{"formula": "orthorhombic HfAlNaO4", "sg": "Pnma", "case": "start: r²SCAN", "xc": "G₀W₀@r2SCAN", "minimum over k of Ec(k) − Ev(k) in r2SCAN-based G0W0 [eV]": 7.12, "difference between the direct and fundamental band gaps (G0W0 from r2SCAN) [eV]": 0.07}
{"formula": "YAl3N4", "sg": "Pmc21", "case": "start: r²SCAN", "xc": "G₀W₀@r2SCAN", "minimum over k of Ec(k) − Ev(k) in r2SCAN-based G0W0 [eV]": 4.41, "difference between the direct and fundamental band gaps (G0W0 from r2SCAN) [eV]": 0.12}
{"formula": "monoclinic TaNdO4", "sg": "P21/c", "xc": "G₀W₀@r2SCAN", "remark": "4f levels left out", "minimum over k of Ec(k) − Ev(k) in r2SCAN-based G0W0 [eV]": 5.77, "difference between the direct and fundamental band gaps (G0W0 from r2SCAN) [eV]": 0.13}
{"formula": "tetragonal MgCsP", "sg": "P4/nmm", "case": "start: r²SCAN", "xc": "G₀W₀@r2SCAN", "minimum over k of Ec(k) − Ev(k) in r2SCAN-based G0W0 [eV]": 2.55, "difference between the direct and fundamental band gaps (G0W0 from r2SCAN) [eV]": 0.03}
{"formula": "BeGeP2", "sg": "I-42d", "case": "start: r²SCAN", "xc": "G₀W₀@r2SCAN", "minimum over k of Ec(k) − Ev(k) in r2SCAN-based G0W0 [eV]": 2.09, "difference between the direct and fundamental band gaps (G0W0 from r2SCAN) [eV]": 0.29}
{"formula": "hexagonal NbKTe2", "sg": "P63/mmc", "case": "start: r²SCAN", "xc": "G₀W₀@r2SCAN", "minimum over k of Ec(k) − Ev(k) in r2SCAN-based G0W0 [eV]": 0.89, "difference between the direct and fundamental band gaps (G0W0 from r2SCAN) [eV]": 0.03}
{"formula": "orthorhombic BeZnS2", "sg": "Pna21", "case": "start: r²SCAN", "xc": "G₀W₀@r2SCAN", "minimum over k of Ec(k) − Ev(k) in r2SCAN-based G0W0 [eV]": 5.25, "difference between the direct and fundamental band gaps (G0W0 from r2SCAN) [eV]": 0.00}
{"formula": "tetragonal MgKP", "sg": "P4/nmm", "case": "start: r²SCAN", "xc": "G₀W₀@r2SCAN", "minimum over k of Ec(k) − Ev(k) in r2SCAN-based G0W0 [eV]": 2.97, "difference between the direct and fundamental band gaps (G0W0 from r2SCAN) [eV]": 0.04}
{"formula": "triclinic WY2Ca4O8F4", "sg": "P-1", "case": "start: r²SCAN", "xc": "G₀W₀@r2SCAN", "minimum over k of Ec(k) − Ev(k) in r2SCAN-based G0W0 [eV]": 5.79, "difference between the direct and fundamental band gaps (G0W0 from r2SCAN) [eV]": 0.04}
{"formula": "K2LiV5O14·5H2O", "sg": "P-1", "xc": "G₀W₀@r2SCAN", "minimum over k of Ec(k) − Ev(k) in r2SCAN-based G0W0 [eV]": 4.30, "difference between the direct and fundamental band gaps (G0W0 from r2SCAN) [eV]": 0.01}
{"formula": "trigonal W2AlCsO8", "sg": "P-3m1", "case": "start: r²SCAN", "xc": "G₀W₀@r2SCAN", "minimum over k of Ec(k) − Ev(k) in r2SCAN-based G0W0 [eV]": 7.52, "difference between the direct and fundamental band gaps (G0W0 from r2SCAN) [eV]": 0.00}
{"formula": "orthorhombic PtK3HS2O6Cl2", "sg": "Cmc21", "xc": "G₀W₀@r2SCAN", "minimum over k of Ec(k) − Ev(k) in r2SCAN-based G0W0 [eV]": 6.09, "difference between the direct and fundamental band gaps (G0W0 from r2SCAN) [eV]": 0.07}
{"formula": "orthorhombic Sn2ZnO5", "sg": "Cmcm", "case": "start: r²SCAN", "xc": "G₀W₀@r2SCAN", "minimum over k of Ec(k) − Ev(k) in r2SCAN-based G0W0 [eV]": 3.57, "difference between the direct and fundamental band gaps (G0W0 from r2SCAN) [eV]": 0.25}
{"formula": "Na3As", "sg": "P63cm", "case": "start: r²SCAN", "xc": "G₀W₀@r2SCAN", "minimum over k of Ec(k) − Ev(k) in r2SCAN-based G0W0 [eV]": 1.18, "difference between the direct and fundamental band gaps (G0W0 from r2SCAN) [eV]": 0.00}
{"formula": "orthorhombic P4O6", "sg": "Cmcm", "xc": "G₀W₀@r2SCAN", "minimum over k of Ec(k) − Ev(k) in r2SCAN-based G0W0 [eV]": 7.37, "difference between the direct and fundamental band gaps (G0W0 from r2SCAN) [eV]": 0.00}
{"formula": "orthorhombic NbLu3O7", "sg": "C2221", "case": "start: r²SCAN", "xc": "G₀W₀@r2SCAN", "minimum over k of Ec(k) − Ev(k) in r2SCAN-based G0W0 [eV]": 4.99, "difference between the direct and fundamental band gaps (G0W0 from r2SCAN) [eV]": 0.24, "experimental value": "NbLu3O7 (alloy, Fm-3m): band gap = 3.8 eV (absorption edge in optical transmission)"}